Computed values

Q: What does r2SCAN+D3(BJ) give for chalcostibite CuSbS2 [Pnma] (+1.2% uniaxial strain along [100])?
A: The energy relative to the unstrained structure is 0.952 meV per atom and the axial stress under uniaxial loading (tensile positive) is 1.239 GPa.

Q: What does r2SCAN give for MnGa2S4 [I-4] (-1.5% biaxial strain in the (001) plane)?
A: The computed bandgap energy is 2.0 eV.
Experiment gives unstrained MnGa2S4 (I-4) a band gap of 3.47 eV (single crystal, in the basal plane, spectroscopic ellipsometry).

Q: What does LDA give for SnBePAs [I2_12_12_1]?
A: The orientationally averaged effective hole mass (harmonic average) is 0.181 m_0.

Q: What does PET-OMAD-S (machine-learned potential) give for Ga4MgAgLa [P4/mmm] (remark: without LO-TO splitting)?
A: The highest Γ-point phonon frequency is 219 cm^-1.

Task: estimate the MACE-MPA-0+D3(BJ) (machine-learned potential) result for LiAgTaNbO6 [R3].
Answer: isotropic shear modulus μ (Hill approximation) 59.98 GPa, Hill-averaged Young's modulus 156.0 GPa, C11 224.7 GPa, C12 93.03 GPa, C13 84.88 GPa and C33 200.7 GPa

Task: estimate the PBEsol result for cubic antiperovskite K3OI (remark: doubtful).
Answer: ⟨ε_∞⟩ 3.334 and zero-frequency electronic refractive index (directional average) 1.826

Task: estimate the r2SCAN result for In2CdGeAs4 [I-42m] (remark: without LO-TO splitting).
Answer: highest Γ-point phonon frequency 253 cm^-1

Task: estimate the HSE06 result for Sn2NiInPd [P3m1] (constrained to the PdAuNiSn2 lattice).
Answer: computed bandgap energy 0.0 eV

Task: estimate the r2SCAN50 result for cubic CaSiO3 perovskite [Pm-3m].
Answer: computed lowest direct band-gap energy E_dir 11.39 eV

Q: What does HSE06 give for Nb2Zr2CN [P2/m]?
A: The density of states within about 0.2 eV of the Fermi energy is 0.306 states/eV per atom.

Task: estimate the RPA@r2SCAN result for InNiRuSc [F-43m].
Answer: formation energy from the elements -0.4 eV per atom

Q: What does LDA give for TiSiC2 [P3m1]?
A: The minimum optical phonon frequency ω_min at the Γ point (imaginary modes negative) is 203.3 cm^-1.

Task: estimate the r2SCAN result for PdSr3Ba [I4mm].
Answer: density of states within about 0.2 eV of the Fermi energy 0.664 states/eV per atom, direction-averaged Drude plasma frequency 1.692 eV, ab-plane unscreened plasma frequency 1.591 eV, Drude plasma frequency for light polarized along c 1.877 eV, orientationally averaged ρλ figure of merit 49.83 10⁻¹⁶ Ω m² and basal-plane ρλ 56.46 10⁻¹⁶ Ω m²

Task: estimate the r2SCAN+SOC result for GaCs2F5 [P4/mmm].
Answer: average electron effective mass 0.56 m_0

Task: estimate the mBEEF result for Ac4N2TeSeI2 [Cm] (remark: doubtful: it includes the strain energy of another functional's geometry).
Answer: energy of mixing ΔE_mix (reference states: Ac2NSeI and Ac2NTeI, both in space group C2/m) 9.252 meV per atom

Q: What does PET-OMAD-S (machine-learned potential) give for ZnCu2Sc [Fm-3m]?
A: The formation energy from the elements is -0.3 eV per atom.

Task: estimate the PBEsol result for AgLaCaSeTe2 [Cmcm].
Answer: atomic volume 28 Å3/atom

Q: What does BEEF-vdW give for CuAsS [Pmn2_1]?
A: The atomic volume is 18 Å3/atom.
Measurements on CuAsS (Pnma) find a volume of 19.35 Å³/atom (298 K, diffraction).

Task: estimate the r2SCAN result for Ag2SrS2 [I4/mmm].
Answer: formation energy from the elements -1.0 eV per atom

Q: What does optB86b-vdW give for Pt2NiAl [P4/mmm]?
A: The atomic volume is 14 Å3/atom.

Q: What does PBEsol give for GaHg2AgSe4 [I-42m] (remark: without LO-TO splitting)?
A: The highest Γ-point phonon frequency is 229 cm^-1.

Task: estimate the G0W0+BSE result for CaKRbH4 [I4mm].
Answer: E_b (lowest direct exciton) 1.248 eV, energy of the first bright exciton 5.254 eV and refractive index at 589 nm including excitonic effects 1.691

Task: estimate the r2SCAN+D3(BJ)-ATM result for Bi4GaIn3 [I-42m].
Answer: formation energy from the elements 0.0 eV per atom

Task: estimate the rev-vdW-DF2 result for Mg2CdS2Se [R3m] (at 2 GPa) (remark: doubtful: the cell isn't fully relaxed).
Answer: computed bandgap energy 1.4 eV

Q: What does PET-OMat-S (machine-learned potential) give for InRu2Ti [Fm-3m]?
A: The atomic volume is 16 Å3/atom.

Task: estimate the optB88-vdW result for Rh3Sc2Ca [P4/mmm] (constrained to the CaSc2Pt3 lattice).
Answer: density of states within about 0.2 eV of the Fermi energy 0.419 states/eV per atom

Task: estimate the r2SCAN result for BaBr3 [P-1] (remark: without LO-TO splitting).
Answer: highest Γ-point phonon frequency 215 cm^-1

Task: estimate the PBEsol+D3(BJ) result for Mg2HgZnS4 [P3m1].
Answer: atomic volume 22 Å3/atom

Task: estimate the HSE06 result for VMo3Hf2C6 [P3m1].
Answer: formation energy from the elements -0.4 eV per atom

Task: estimate the PET-OMat-S (machine-learned potential) result for Ni4PdCo [Cmmm] ((001) biaxial strain, ε = +0.75%).
Answer: atomic volume 12 Å3/atom

Task: estimate the vdW-DF-cx result for RuCuSn [P4/nmm].
Answer: computed bandgap energy 0.0 eV

Q: What does LDA give for ZnFeLu2O6 [R-3] (remark: doubtful: it includes the strain energy of another functional's geometry)?
A: The formation energy from the elements is -2.7 eV per atom.